Computed values

* KAlF4 [I-4m2, tetragonal]: PBEsol calculated direct gap Eg,dir 6.449 eV
* cubic perovskite SrTiO3: r2SCAN calculated direct gap Eg,dir 2.593 eV [lab value: smallest direct gap 3.77 eV (cubic perovskite, single crystal, 300 K, spectroscopic ellipsometry)]
* InAlAsP [Pmm2], on the lattice of InGaAsP: LDA calculated direct gap Eg,dir 0.616 eV
* calcite-type InBO3 [R-3c, rhombohedral]: HSE06@PBE calculated direct gap Eg,dir 5.136 eV
* AlBN2 [P3m1, trigonal], +1.5% biaxial strain in the (0001) plane: GLLB-SC calculated direct gap Eg,dir 6.373 eV
* Li5AgCl6 [P-3m1], -1.5% uniaxial strain along [1-100]: WC calculated direct gap Eg,dir 3.383 eV
* LaScAl2O6 [R32, rhombohedral]: r2SCAN calculated direct gap Eg,dir 4.267 eV
* KLiTaNbSe6 [R3]: PBE0@PBE calculated direct gap Eg,dir 1.810 eV
* GaAlN2 [P3m1], -0.75% uniaxial strain along [11-20]: PBEsol calculated direct gap Eg,dir 2.961 eV
* InGa2P3 [P3m1, trigonal]: HSE06@PBE calculated direct gap Eg,dir 1.823 eV
* YTaO4 [P-4m2]: revPBE calculated direct gap Eg,dir 2.880 eV [lab value: YTaO4 (C2/c): band gap 5.0 eV (transmittance)]
* Ba3WS6 [Fm-3m, cubic], at 3 GPa: PBE (remark: doubtful: the gap is so narrow that the bands may be crossed or inverted) calculated direct gap Eg,dir 0.136 eV
* Ga3AlN4 [Cm]: PBEsol calculated direct gap Eg,dir 2.369 eV [lab value: Ga3AlN4 (alloy, P63mc): band gap 3.95 eV (film, 106 nm, 300 K, spectroscopic ellipsometry)]
* MgZnO2 [R-3m]: PBEsol calculated direct gap Eg,dir 2.664 eV [lab value: MgZnO2 (alloy, P63mc): band gap 4.5 eV (film)]
* ordered GeZr0.5Ti0.5O3 [P4mm, tetragonal]: LDA calculated direct gap Eg,dir 2.313 eV
* HfSSe [P2/m, monoclinic]: HSE06@PBE calculated direct gap Eg,dir 1.468 eV
* TiSnS4 [P-3m1, trigonal]: HSEsol calculated direct gap Eg,dir 1.286 eV
* Ba2TiSnO6 [P4/mmm, tetragonal], +4.5% uniaxial strain along [110]: HSE06 calculated direct gap Eg,dir 3.152 eV
* cuprite Cu2O, +6.75% shear strain between [001] and [110]: HSE06 calculated direct gap Eg,dir 1.881 eV [lab value: unstrained Cu2O (Pn-3m): band gap 2.17 eV]
* In5GaTe2Se4, sheet, +1.5% biaxial strain in its plane: PBEsol calculated direct gap Eg,dir 1.120 eV
* diamond (C): SCAN calculated direct gap Eg,dir 6.173 eV [lab value: smallest direct gap 7.0 eV (diamond, approximate, optical spectrum threshold)]
* MoTe2, nanosheet: GLLB-SC calculated direct gap Eg,dir 1.509 eV
* InKH2O2 [C2, monoclinic]: PBEsol calculated direct gap Eg,dir 0.204 eV
* CdI2-type MgI2, +1.6% biaxial strain in the (0001) plane, other dimensions held: HSE03 calculated direct gap Eg,dir 4.291 eV
* monoclinic KO3Cl [P21/m], +1.5% shear strain between [100] and [010]: r2SCAN0 calculated direct gap Eg,dir 8.243 eV [lab value: unstrained KO3Cl (P21/m): band gap 8.0 eV (reflection and photoemission yield spectra)]
* Pb2SnZrO6 [P4/mmm, tetragonal]: PBEsol calculated direct gap Eg,dir 2.377 eV
* LaScO3 [P3m1], at 16 GPa: PBEsol calculated direct gap Eg,dir 3.973 eV [lab value: LaScO3 (Pnma) at ambient pressure: band gap 6.0 eV (onset of optical conductivity)]
* Ni2AsBr [P-4m2, tetragonal], +3.6% uniaxial strain along [100], other dimensions held: AM05+U (remark: doubtful: the gap is so narrow that the bands may be crossed or inverted) calculated direct gap Eg,dir 0.235 eV
* La2ScBiO6 [Fm-3m, cubic]: LDA (VWN) calculated direct gap Eg,dir 0.262 eV
* ZrPtSi [F-43m, cubic]: GW (G0W0 from PBE) calculated direct gap Eg,dir 2.423 eV
* CaZnF4 [Cmmm, orthorhombic]: PBE calculated direct gap Eg,dir 4.908 eV
* Hf2S3Se [P3m1]: HSEsol calculated direct gap Eg,dir 2.164 eV